trizinc diarsenide (Zn3As2) in No. 224 was studied in PW91, where its theoretical bandgap equals 0.0 eV. In experiments on Zn3As2 (I41/acd), the band gap is 1.0 eV.

Within PET-OMat-S (machine-learned potential), Ir2 Mg1 Sc1 Y4 in No. 166 is found to have a V/N of 23 A^3/atom.

Within rev-vdW-DF2, rhombohedral graphite (carbon) (initial space group C2/m) is found to have a ΔE relative to P63/mmc of 0.21 meV atom⁻¹.

α-trisilicon tetranitride in No. 159 (+2.4% uniaxial strain parallel to [11-20]) was studied in PBE0@PBE, where its theoretical E_g^dir equals 6.598 eV. Experiment gives unstrained Si3N4 (P31c) an optical gap of 5.6 eV (powder, diffuse reflectance edge).

PdAuAg2 in Pmm2 (-1% biaxial strain in the (001) plane) was studied in DFT-PBEsol, where its strain energy per atom equals 2.471 meV atom⁻¹ and its mean in-plane stress σ_∥ (positive = tensile) equals -2.345 GPa.

Within DFT-HSE06, SrCrO4 in I41/amd (on the lattice of CaCrO4) is found to have a theoretical E_g^dir of 3.755 eV.

Within PET-OMAD-S (machine-learned potential), L12 Pt3Sn in Pm-3m is found to have a bulk modulus K of 205 GPa.

Be5Zr in P6/mmm was studied in DFT-PBEsol, where its density of states within about 0.2 eV of the Fermi energy equals 0.254 states/eV per atom, its orientationally averaged unscreened plasma frequency equals 3.437 eV, its ħω_p,ab equals 3.392 eV, its bare c-axis plasma frequency ω_p,c equals 3.525 eV, its orientation-averaged ρλ product equals 19.75 10⁻¹⁶ Ω m² and its basal-plane ρλ equals 20.13 10⁻¹⁶ Ω m².

PbCdSSe in R3m (+2% uniaxial strain along [0001], other dimensions held) was studied in DFT (LDA), where its theoretical E_g^dir equals 0.827 eV.

mullite-type Bi2Al4O9 (-1% equibiaxial strain in (001)) was studied in PBE0@PBE, where its theoretical E_g^dir equals 4.650 eV.

Cd4TeSe3 in P-43m was studied in DFT-PBEsol, where its Voigt–Reuss–Hill shear modulus equals 14.69 GPa, its VRH-averaged elastic modulus E equals 40.07 GPa, its elastic constant C11 equals 60.52 GPa, its elastic constant C12 equals 43.30 GPa and its elastic constant C44 equals 21.01 GPa.

ordered AlP0.5As0.5 in No. 156 (+1.5% uniaxial strain parallel to [11-20]) was studied in GW (G0W0@PBE), where its theoretical bandgap equals 1.9 eV.

Ge2 Hf1 Si1 in No. 156 was studied in PET-OMat-S (machine-learned potential), where its enthalpy of formation equals 0.3 eV per atom.

TaNbO5 in Pmn21 (+1.5% uniaxial strain along [001]) was studied in DFT-r2SCAN, where its theoretical bandgap equals 2.6 eV.

Within DFT-PBE, ordered In0.25Ga0.75P in No. 160 (+2.4% equibiaxial strain in (11-20)) is found to have a harmonic mean of the directional hole effective masses of 0.204 mₑ.

Ce1 N1 O4 in No. 63 (+1.5% uniaxial strain parallel to [100]) was studied in DFT-PBE, where its net magnetization equals 0.2 μB per atom.